Simulation summary

formula  symmetry  system  theory  remark  result  lab value
ordered MgNi2As1.5P0.5  #38  -  PBEsol  -  volume 15 A^3/atom  -
cassiterite (stannic oxide)  -  +0.8% uniaxial strain along [110]  r2SCAN  without LO-TO splitting  ω_max(Γ) 756 1/cm  unstrained SnO2 (rutile, P42/mnm): highest zone-centre phonon = 779.2 cm⁻¹ (powder, Raman)